Simulation summary

* As1 Ga3 P2 (C222_1): GFN1-xTB (tight binding) volume 22.9 Å³ per atom
* α-cristobalite SiO2 (P41212): PET-OMAD-S+D3(BJ) (machine-learned potential) volume 13.5 Å³ per atom; vs lab value: volume 14.36 Å³/atom (301 K, diffraction)